Simulation summary

ordered Ga2SiSe0.5S0.5 (I-4) / r2SCAN meta-GGA / volume per atom 22.3 Å3/atom
Pt2Ni3Pd3Ge4Si4 (I4mm) / r2SCAN meta-GGA / volume per atom 14.1 Å3/atom
(11-20) TlKI2 surface (R-3m), 7.4 Å thick / HSEsol / theoretical smallest valence-to-conduction band gap at the same k-point 3.222 eV
L12 TiPd3 (Pm-3m), (311) surface, 4.7 Å film / r2SCAN meta-GGA / surface energy σ 1.90 J/m2
(11-20) Al6AgNiPt2 surface (P3m1), 8.4 Å thick / DFT (PBEsol) / work function Φ 4.77 eV
Pd5TiSb (P4/mmm), Pb_Sb, sublattice concentration 1/4 / HSE06 hybrid DFT / substitution energy E_sub 0.51 eV
(010) NiGeP3 surface (Cc), 21.1 Å thick / r2SCAN meta-GGA / average DOS within approximately ±0.2 eV of the Fermi level 0.282 states/eV per atom
(001) Pt12W surface (Im-3), 3.7 Å thick / r2SCAN meta-GGA / surface energy σ 2.09 J/m2
NbRu4CuAl4 (Amm2), (010) surface, 8.4 Å film / DFT (PBEsol) / average DOS within approximately ±0.2 eV of the Fermi level 0.490 states/eV per atom
BiBa3NaO6 (R-3c), Li_Na, sublattice concentration 1/4 / DD-r²SCANH / theoretical maximum gap around the Fermi energy 4.593 eV / theoretical energy gap between occupied and unoccupied states 4.593 eV
Ga4CaO7 (C2/c), Rh_Ga (site 2 of 2), sublattice concentration 1/8 / GW (G₀W₀@r²SCAN) / theoretical energy gap between occupied and unoccupied states 2.626 eV
ZrIr2Zn (Fm-3m), (110) surface, 6.6 Å film / rev-vdW-DF2 (remark: doubtful) / average DOS within approximately ±0.2 eV of the Fermi level 0.646 states/eV per atom
Tl2AgI3 (R-3), Br_I (1-fold site), sublattice concentration 1/18 / r2SCAN meta-GGA / cell length a 10.57 Å / cell length c 19.94 Å / average distance from the dopant site to its nearest neighbor 2.652 Å / volume change per atom -1.065 %
ordered NiGe0.25Si0.75 (Cmc21), Al_Si (next to 6 Ni and 2 Si), 16.7% Al doping / DFT (PBEsol) / average DOS within approximately ±0.4 eV of the Fermi level 0.270 states/eV per atom
epsilon-FeSi-type NiSi, Ir_Si, sublattice concentration 1/16 / SCAN+rVV10 / average DOS within approximately ±0.4 eV of the Fermi level 0.329 states/eV per atom
PtRh2Mn3 (P-3m1) / PBEsol+DMFT / largest lasting magnetic moment of any d shell in the paramagnetic regime 3.858 Bohr magnetons / maximum equal-time d-shell moment 3.974 Bohr magnetons
(100) RhZrMg surface (P4/nmm), 13.0 Å thick / r²SCAN+D3(BJ)-ATM / average DOS within approximately ±0.2 eV of the Fermi level 0.594 states/eV per atom
(101) Ru5TiSi4 surface (P4/mmm), 5.8 Å thick / HSE06 hybrid DFT (remark: doubtful: it includes the strain energy of another functional's geometry) / surface energy σ 2.87 J/m2
UAsTe (P4/nmm) / DFT (PBEsol) / net spin moment 0.75 μ_B/atom [measured: UAsTe (I4/mmm): saturation moment per atom = 0.43 μB (magnetization)]
VMnInF6 (P312) / PET-OMat-S (machine-learned potential) / elastic tensor component C44 12.09 GPa / Poisson's ratio νH in the Hill approximation 0.312 / polycrystalline longitudinal sound velocity 3.693 km s⁻¹ / vt (polycrystal) 1.929 km s⁻¹ / Debye characteristic temperature from elastic data 246.7 K
Hf2VN3 (P-3m1), neutral N vacancy (next to 6 Hf), 24-atom cell / DFT (PBEsol) (remark: doubtful) / average DOS within approximately ±0.4 eV of the Fermi level 0.496 states/eV per atom / electron spin polarization in an energy window around EF 19.20 % / net spin magnetisation per cell 1.2 Bohr magnetons / maximum local spin moment 1.078 Bohr magnetons
Sr2PtZn3Ga4 (P-4m2), neutral Zn vacancy (4-fold site), 30-atom cell, from the pure elements / DFT (PBEsol) / E_form 0.67 eV
(010) CdGe2O5 surface (P-1), 9.9 Å thick / DFT-LDA (remark: doubtful: it includes the strain energy of another functional's geometry) / surface energy σ 1.45 J/m2
(100) NiPd2RuGe2 surface (P42/nmc), 7.3 Å thick / HSE06 hybrid DFT / average DOS within approximately ±0.2 eV of the Fermi level 0.299 states/eV per atom